Simulation summary

Pt₃Mn in No. 194 | r2SCAN | volume 15.1 Å³/atom [measured: Pt3Mn (Pm-3m): volume = 14.83 Å³/atom (diffraction)]
Sc4RuRh3 in I4/mmm | r2SCAN | nearest neighbours (Sc–Rh) 2.76 Å | nearest neighbours (Sc–Ru) 2.76 Å